Simulation summary

Crystal  Space group  Case  measured  Method  Remark  Result
FeO<sub>6</sub>Sb<sub>2</sub> (100)  P4<sub>2</sub>/mnm  4.7 Å film  -  PBEsol  -  E<sub>vac</sub> − E<sub>F</sub> 6.10 eV
IrSbP  P21/c  (001) surface, 11.5 Å film  -  HSE06  -  calculated band gap 0.00 eV
chalcopyrite MgP<sub>2</sub>Si  -  Pb atom occupying a Si lattice site (Pb<sub>Si</sub>), 1 in 10  undoped MgP2Si (chalcopyrite, I-42d): band gap = 2.03 eV (298 K, pseudodirect, E perpendicular to c, photoconductivity)  r2SCAN  -  calculated widest gap in the density of states around E<sub>F</sub> 1.716 eV; calculated E<sub>LUMO</sub> − E<sub>HOMO</sub> 1.716 eV
Ba<sub>3</sub>NbO<sub>9</sub>SrTa  P3m1  -  -  r2SCAN  -  calculated band gap 3.63 eV
IO<sub>3</sub>Tl  R3m  neutral I vacancy (V<sub>I</sub>), 45-atom cell  -  PBE0  doubtful  calculated widest gap in the density of states around E<sub>F</sub> 2.919 eV
Pd<sub>12</sub>TaY<sub>3</sub>  P4/mmm  neutral antisite Y on the Pd sublattice (Y<sub>Pd</sub>) (site 4 of 5), 32-atom cell, from the pure elements  -  rMS-RPBEl  doubtful: it includes the strain energy of another functional's geometry  E<sub>form</sub> 1.26 eV
AlMn<sub>2</sub>  I4/mmm  Co atom occupying a Mn lattice site (Co<sub>Mn</sub>), 1 in 18  -  LDA  -  density of states N(E) averaged over approximately E<sub>F</sub> ± 0.4 eV 0.906 states/eV per atom
Si4C  C2  As substituting for C, 1 in 8  Si0.8C0.2 (alloy, amorphous): band gap = 2.0 eV (film, plasma-deposited from SiH4 and C2H4)  HSE06  -  calculated widest gap in the density of states around E<sub>F</sub> 0.964 eV; calculated E<sub>LUMO</sub> − E<sub>HOMO</sub> 0.000 eV
O<sub>3</sub>SiZn  Ibam  Ga atom occupying a Si lattice site (Ga<sub>Si</sub>), 1 in 12  -  AM05  -  net spin magnetization integrated over the cell 0.917 μ_B; maximum atom-resolved spin moment 0.216 μ_B
Ruddlesden-Popper O<sub>4</sub>Sr<sub>2</sub>Ti  -  Gd atom occupying a Sr lattice site (Gd<sub>Sr</sub>), 1 in 10  undoped O4Sr2Ti (Ruddlesden-Popper n=1 layered perovskite, tetragonal, I4/mmm): band gap = 3.33 eV (powder, UV-Vis diffuse reflectance)  r2SCANh  -  calculated widest gap in the density of states around E<sub>F</sub> 3.003 eV; calculated E<sub>LUMO</sub> − E<sub>HOMO</sub> 0.000 eV
ZrTi2GeO8  Cmm2  (010) surface, 9.9 Å film  -  BEEF-vdW  -  electron affinity 6.14 eV
CdCo<sub>2</sub>F<sub>6</sub> (10-10)  P-31m  4.5 Å film  -  HSE06  -  maximum atom-resolved spin moment 2.620 μ_B
Hg<sub>3</sub>MgS<sub>3</sub>Se (11-20)  R3m  6.3 Å film  -  PBEsol  -  γ<sub>surf</sub> 0.33 J/m2
orthorhombic FeO<sub>3</sub>Y (100)  -  5.5 Å film  -  r2SCAN  -  E<sub>vac</sub> − E<sub>F</sub> 4.03 eV
C<sub>5</sub>HfTa<sub>4</sub>  I4/m  -  -  SCAN+rVV10  doubtful: it includes the strain energy of another functional's geometry  ΔH<sub>f</sub> -0.75 eV per atom
Sc3Rh2Al  P4/mmm  (110) surface, 9.1 Å film  -  r2SCAN  -  ⟨d<sub>NN</sub>⟩ 2.723 Å; film thickness (nucleus to nucleus) 7.098 Å; minimum interatomic distance 2.600 Å